Simulation summary

Compound & Symmetry & System & Functional & Remark & net magnetization [Bohr magnetons per atom] & expt. \\
\hline
rock-salt samarium monotelluride & Fm-3m & valence configuration includes 4f & B3LYP & - & 3.0 & - \\
ytterbium hexaboride (YbB$_6$) & Pm-3m & - & vdW-DF2 & - & 0.0 & - \\
EuB6 & Pm-3m & - & LAK & - & 1.0 & saturation moment per atom = 1 μB (cubic hexaboride) \\
A15 niobium-germanium & - & - & revPBE+D3 & - & 0.0 & - \\
CoS2 & Pa-3 & - & r²SCANh & - & 0.3 & saturation moment per atom = 0.3 μB (cubic pyrite) \\
frohbergite (iron ditelluride) & - & - & BEEF-vdW & - & 0.0 & - \\
Cr2(SO4)3 & R-3 & - & AM05 & in its own antiferromagnetic order & 0.0 & - \\
hexagonal lutetium manganite & P6$_3$cm & - & PBE & - & 0.3 & - \\